| Formula | Space group | Case | Theory | Remark | Result | experiment |
|---|---|---|---|---|---|---|
| ordered Si0.5Ge0.125Sn0.375 | Cm | - | PET-OMat-S (machine-learned potential) | - | shear modulus (VRH average) 37.42 GPa; aggregate Young's modulus Y (VRH) 91.96 GPa | - |
| Zn3In2Si3N8 | Pm | - | PET-OMAD-S (machine-learned potential) | - | formation enthalpy -0.50 eV atom⁻¹ | - |
| ReMoS4 | P-6m2 | - | LDA | doubtful: it includes the strain energy of another functional's geometry | formation enthalpy -0.78 eV atom⁻¹ | - |
| PtCo2Nb | P4/mmm | - | PBEsol | - | v_L (polycrystal) 5.945 km/s; speed of sound (shear waves, polycrystal) 3.355 km/s; Debye temperature (elastic) 474.4 K | - |
| zinc-blende GaAs | F-43m | +1.6% uniaxial strain along [110] | bond-order (force field) | - | E_strain 1.926 meV per atom; σ (uniaxial, tension positive) 1.701 GPa | - |
| InGaSe2 | P63mc | -1.5% biaxial strain in the (0001) plane | GW (G0W0@PBE) | - | calculated lowest direct band-gap energy E_dir 1.559 eV | - |
| KF | Fm-3m | -2% uniaxial strain along [001] | HSE06 | - | calculated lowest direct band-gap energy E_dir 8.316 eV | unstrained KF (Fm-3m): band gap 10.8 eV |
| rock-salt CsCl | Fm-3m | - | PBE | without LO-TO splitting | ω_max(Γ) 87 1/cm | CsCl (Pm-3m): highest zone-centre phonon 101 cm⁻¹ (film, far-infrared transmission) |
| Cu5FBr4 | I4/mmm | - | PBE | doubtful | electronic DOS in a window of about ±0.2 eV centered on the Fermi energy 0.056 states/eV per atom | - |
| TiZr3O6Se2 | Pm | pressurized to 3 GPa | RPBE | - | calculated E_gap 1.01 eV | - |
| Sc8InGaAl2N12 | P-1 | -3% biaxial strain in the (001) plane | PBE | - | minimum optical phonon frequency ω_min at the Γ point (imaginary modes negative) 131.4 1/cm | - |
| calcite-type cobalt carbonate | - | ε = +3% along [0001], all other strain components zero | PBE | without LO-TO splitting | ω_max(Γ) 1326 1/cm | - |
| SnNa4O3 | Cc | - | PBEsol+D3(BJ) | - | electron effective mass 1.47 m0 | - |
| Sn2ZnMgO6 | R3 | - | SevenNet-0 (machine-learned potential) | - | elastic constant C44 38.55 GPa | - |
| ScTlS2 | P6_3/mmc | - | PBEsol | - | static relative permittivity 27.8 | - |
| TaBaO3 | Pm-3m | - | PBEsol | - | D_calc 8.934 g/cm³; average nearest-neighbor distance ⟨d_NN⟩ 2.211 Å; a-axis length 4.083 Å; mean distance d_avg of the 12 nearest atoms from the Ba site 2.887 Å | - |
| Zr2LaKO6 | P4/mmm | - | r2SCAN | - | electron effective mass 0.60 m0 | - |
| zinc-blende CdS | F-43m | - | PBEsol | - | bulk modulus 63 GPa | CdS (P63mc): bulk modulus 59 GPa |
| hexagonal Y2O2S | P-3m1 | -1% biaxial strain in the (11-20) plane | PBE | - | electron effective mass 0.68 m0 | - |
| Lu2CoGe2 | C2/m | - | PBE | - | maximum local spin moment 0.000 μB | - |
| NiMnSe2 | R3m | using the MnNiTe2 cell parameters | LDA | - | electronic DOS in a window of about ±0.2 eV centered on the Fermi energy 0.598 states/eV per atom; mean magnitude of the group velocity on the Fermi surface 2.807 10⁵ m/s; spin polarization near the Fermi level 44.80 %; maximum local spin moment 3.013 μB | - |
| Ga3InB4O12 | R32 | - | PBE | - | electron effective mass 0.44 m0 | - |
| HgMnTe2 | P-4m2 | +0.75% biaxial strain in the (001) plane | PBE | - | a-axis length 4.604 Å; cell parameter along the c axis 6.349 Å; D_calc 6.301 g/cm³; average nearest-neighbor distance ⟨d_NN⟩ 2.758 Å; minimum first-shell coordination distance d_min of Te 2.717 Å; distance from tellurium to the furthest atom in its first coordination sphere 2.881 Å | - |
| rhombohedral KNbO3 | R3m | +1.6% biaxial strain in the (0001) plane | GW (G0W0@PBE) | - | calculated lowest direct band-gap energy E_dir 5.042 eV | - |